First-principles data

DFT-r2SCAN predicts that Y9Co8Ga2Al5 in Pm has a bulk modulus K of 74 GPa.
DFT-r2SCAN predicts that cubic GeTe in Fm-3m, cubic has a bulk modulus K of 52 GPa. Experimentally, GeTe (R3m) has a bulk modulus of 35 GPa (synchrotron powder XRD in a diamond anvil cell).
r²SCAN+D4 gives CdI2-type SiS2 a bulk modulus K of 45 GPa.
r²SCAN+rVV10 predicts that BaLu2Te4 in R-3m, rhombohedral has a bulk modulus K of 28 GPa.